Simulation summary

Co2PtAl3 [Cmmm] by r2SCAN -> enthalpy of formation -0.7 eV per atom
Rb2CuTlF6 [Fm-3m] by PBEsol -> DOS within ~0.2 eV of EF 0.294 states/eV per atom, spin polarization near the Fermi level -66.26 %, maximum local spin moment 0.309 μB
Mg2Zn5S7 [R3m] by r2SCAN -> hole effective mass (harmonic mean over directions) 0.601 mₑ, Voigt–Reuss–Hill shear modulus 29.54 GPa, aggregate Young's modulus Y (VRH) 77.97 GPa, elastic tensor component C11 115.0 GPa, elastic tensor component C12 54.96 GPa
In6NSb2PAs2 [Cm], (001) in-plane biaxial strain of -1.2% by PBEsol -> DOS within ~0.4 eV of EF 0.153 states/eV per atom, total energy per atom referenced to zero strain 1.955 meV per atom, mean in-plane stress (negative in compression) -0.958 GPa
Sc2O3 [R3m] by HSEsol -> computed band gap Eg 4.5 eV; vs experiment: Sc2O3 (Ia-3): band gap 5.7 eV
Ag4Ga3 [I4mm] by r2SCAN -> volumetric mass density 8.823 g/cm³, mean distance to the closest neighbouring atom 2.866 Å, unit cell dimension a 2.870 Å, cell parameter along the c axis 29.27 Å, mean distance between the gallium site and the 12 closest atoms 2.903 Å
B2SbAs [P-4m2] by HSE06 -> volumetric mass density 5.783 g/cm³, mean distance to the closest neighbouring atom 2.156 Å, unit cell dimension a 3.536 Å, cell parameter along the c axis 15.04 Å, mean distance between the antimony site and the 4 closest atoms 2.222 Å
CuFePb [P4/nmm] by HSE06 -> DOS within ~0.2 eV of EF 0.410 states/eV per atom, spin polarization near the Fermi level -39.36 %, maximum local spin moment 3.141 μB
CaCu3SiGe3O12 [R-3] by rSCAN -> total magnetic moment per atom 0.1 μ_B/atom
ordered Sc2Te0.5Se2.5 [C2], +3.6% strain applied along the [100] axis by PET-OMat-S (machine-learned potential) -> total energy per atom referenced to zero strain 6.176 meV per atom, longitudinal stress in uniaxial tension (+) or compression (−) 2.216 GPa
X2-Y2SiO5, (001) in-plane biaxial strain of +1% by r²SCANh -> computed smallest valence-to-conduction band gap at the same k-point 6.197 eV; vs experiment: unstrained Y2SiO5 (C2/c): optical gap 6.69 eV (8 K)
InGa6P4Sb3 [Cm], +1.5% uniaxial strain along [010] by r²SCAN+D4 -> computed band gap Eg 0.4 eV
Li2HgSiSSe3 [Cm] by HSE06 -> volume per atom 23 Å^3/atom
NbSn3S2Se6 [P2/m], uniaxial strain ∥ [001]: -1.5%, transverse dimensions constant by rev-vdW-DF2 -> DOS within ~0.4 eV of EF 0.295 states/eV per atom, total energy per atom referenced to zero strain 2.002 meV per atom, longitudinal stress in uniaxial tension (+) or compression (−) -1.615 GPa
UAsTe [P4/nmm] by HSE06 -> total magnetic moment per atom 0.7 μ_B/atom; vs experiment: UAsTe (I4/mmm): saturation moment per atom 0.43 μB (magnetization)
C4O6 [P21/c] by r²SCAN+D3(BJ) (remark: doubtful) -> hole effective mass (harmonic mean over directions) 5.030 mₑ
Tl2TeO4 [I4/mmm] by PBEsol -> average electron effective mass 0.68 mₑ
IrSF [P3m1] by r²SCAN+rVV10 (remark: doubtful) -> average electron effective mass 1.21 mₑ
rutile-type PdF2 [P42/mnm], starting from orthorhombic Pnnm by HSE06 -> DOS within ~0.2 eV of EF 0.216 states/eV per atom
Ba2Cu2Cd2Te5 [P1], at 0.5 GPa by HSE06 -> average electron effective mass 0.36 mₑ
Mn2Al [I4/mmm], (110) in-plane biaxial strain of -0.5% by WC -> DOS within ~0.2 eV of EF 0.936 states/eV per atom, Fermi velocity averaged over the Fermi surface 2.153 10⁵ m/s
CdAl2O4 [P21/m], (001) in-plane biaxial strain of +1% by PBEsol -> volume per atom 10 Å^3/atom
CrPt2 [I4/mmm] by LDA -> DOS within ~0.4 eV of EF 0.778 states/eV per atom, maximum local spin moment 1.725 μB
PtFe5 [C2/m], ferromagnetic by PBEsol -> unit cell dimension a 9.159 Å, b 2.862 Å, cell parameter along the c axis 5.788 Å, volumetric mass density 10.94 g/cm³, mean distance to the closest neighbouring atom 2.451 Å, angle between the a and c axes of the conventional cell 108.3 deg